According to DFT-r2SCAN, O14Pb3TeV2Zn3 (space group #150) has an average volume per atom of 14.6 Å^3/atom. In the lab, it shows a volume of 14.47 Å³/atom (293 K, diffraction).

At the DFT-r2SCAN level, Al6Fe (space group #63) shows an average volume per atom of 14.7 Å^3/atom.

At the r2SCAN+U level, Ba2Cu2F12V (space group #2) shows an average volume per atom of 13.5 Å^3/atom.

At the r2SCAN+DMFT at 600 K with a fixed double counting, paramagnetic level, AlFeSi (space group #70) shows a gap in the paramagnetic DMFT spectral function of 0.0 eV, a maximum root-mean-square z component of the instantaneous local moment in DMFT of 1.65 μ_B and a DMFT long-time local moment along one axis in the paramagnetic state, maximum over sites of 0.51 μ_B.

According to DFT-r2SCAN, LiC5H3O4N2·H2O (space group #1) has a K0 of 22 GPa.

According to r2SCAN+rVV10, the (10-14) surface of NaBiSe2 (space group R-3m) has an ionisation energy of 5.03 eV.

According to TASK, Al2SnCl8 (space group C2/c) has a theoretical difference between the minimum direct gap and the fundamental gap with the TASK functional of 0.00 eV.

According to DFT-r2SCAN, Cu4Nb5Si4 (space group #87) has a formation energy per atom of -0.54 eV/atom.

According to r2SCAN+DMFT at 600 K with a fixed double counting, paramagnetic, Ba2CoH6 (space group #225) (double counting: fixed, kelvin: 600) has a gap in the paramagnetic DMFT spectral function of 0.0 eV and a ratio of the DMFT effective mass to the band mass of 1.33.

According to DFT-r2SCAN, BaHg8 (space group C2/m) has a theoretical density of 11.33 g cm⁻³, an E_hull (compound itself excluded from the hull) of 61 meV/atom, an atomisation energy per atom of 0.84 eV/atom and an electronic density of states at the Fermi level N(EF) of 0.36 per eV per atom.

At the DFT-r2SCAN level, the (100) surface of NaSCN (space group Pnma) shows a surface energy σ of 0.16 J/m^2.

According to DFT-r2SCAN, Ga5Ti4Zn(100) (space group #83) has an electron work function of 4.22 eV.

At the DFT-r2SCAN level, GaH5Na2 (space group #141) shows a formation energy per atom of -0.17 eV/atom.

At the DFT-r2SCAN level, Fe4Ge7Hf4 (space group #139) shows a theoretical density of 10.43 g cm⁻³, an E_hull (compound itself excluded from the hull) of 10 meV/atom, an atomisation energy per atom of 5.19 eV/atom and an electronic density of states at the Fermi level N(EF) of 0.43 per eV per atom.

At the DFT-r2SCAN level, covellite cupric sulfide(11-20) (space group #194) shows an electron work function of 5.46 eV.

According to r2SCAN+rVV10, Bi2ClF5 (space group Immm) has an average volume per atom of 15.6 Å^3/atom.

At the HSE06+D3 level, As2Ba2Cd (space group #36) shows a theoretical Eg^dir of 1.18 eV, a theoretical density of 5.79 g cm⁻³ and an E_hull (compound itself excluded from the hull) of -49 meV/atom.

According to r2SCAN+rVV10, I8K2Sr3 (space group #12) has a formation energy per atom of -1.84 eV/atom.

According to HSE06 with spin-orbit coupling, BiInS2 (space group #11) has a HSE06 band gap reduction due to spin-orbit coupling of 0.00 eV.

At the DFT-r2SCAN level, potassium telluride (K2Te) (space group #225) shows a theoretical density of 2.50 g cm⁻³, an E_hull (compound itself excluded from the hull) of -179 meV/atom and an atomisation energy per atom of 2.55 eV/atom. Measurements on it find a density of 2.51 g/cm³ (fluorite, X-ray) and a cohesive energy of 2.52 eV per atom (heats of formation).

At the DFT-r2SCAN level, CGa2Ti6 (space group #225) shows a formation energy per atom of -0.51 eV/atom.

At the DFT-r2SCAN level, Ni2In-type dicobalt germanide shows a maximum on-site magnetic moment of 1.57 μ_B, a magnetisation μ0M of 0.00 T, a Fermi-level spin polarization magnitude of 0.00 % and an energetic preference for ferromagnetism over the lowest-lying alternative ordering of -40 meV per magnetic atom.

According to DFT-r2SCAN, YCo6Ga6 (space group Immm) (remark: the magnetic order is undecided) has a maximum on-site magnetic moment of 1.75 μ_B, a magnetisation μ0M of 0.00 T, a Fermi-level spin polarization magnitude of 0.00 % and an energetic preference for ferromagnetism over the lowest-lying alternative ordering of -2 meV per magnetic atom.

According to DFT-r2SCAN, Cr3Cu3Te8 (space group #166) has a net spin moment of 0.00 μ_B/atom.

At the DD-RSH-CAM with spin-orbit coupling level, PSbSnZn (space group #9) shows a theoretical energy gap of 0.87 eV.

According to r2SCAN+rVV10, Bi4PbTe7(10-13) (space group #164) has a surface energy σ of 0.46 J/m^2.

According to DFT-r2SCAN, Bi6O12W (space group #148) has a K0 of 67 GPa.

According to DFT-r2SCAN, SrPt2O6 (space group P-31m) has a modulus of rigidity (G) of 39 GPa and an elastic modulus (E) of 104 GPa.

According to r2SCAN+DMFT at 600 K with a fixed double counting, GeMn2V (space group #225) (double counting: fixed, kelvin: 600) has a share of the density of states projected onto magnetic ions at the poorer gap edge in dynamical mean-field theory (0 if there is no gap or a wide band sets it) of 0.00 %.

According to DFT-r2SCAN, AsLaTe3 (space group #33) has a theoretical density of 5.99 g cm⁻³, an E_hull (compound itself excluded from the hull) of 101 meV/atom and an atomisation energy per atom of 3.61 eV/atom.

At the derived from diffusion Monte Carlo on cohesion (with LDA's fixed nodes) and from the RPA on formation and cohesion (on r2SCAN's orbitals) level, C4H12NBr (space group #129) shows an amount by which the random phase approximation underestimates the cohesive energy of 0.23 eV/atom.

At the r2SCAN+DMFT at 600 K with a fixed double counting, paramagnetic level, L21 AlCo2Zr (double counting: fixed, bands: r2scan, kelvin: 600) shows a gap in the paramagnetic DMFT spectral function of 0.0 eV, a DMFT long-time local moment along one axis in the paramagnetic state, maximum over sites of 0.38 μ_B and a maximum root-mean-square z component of the instantaneous local moment in DMFT of 1.41 μ_B.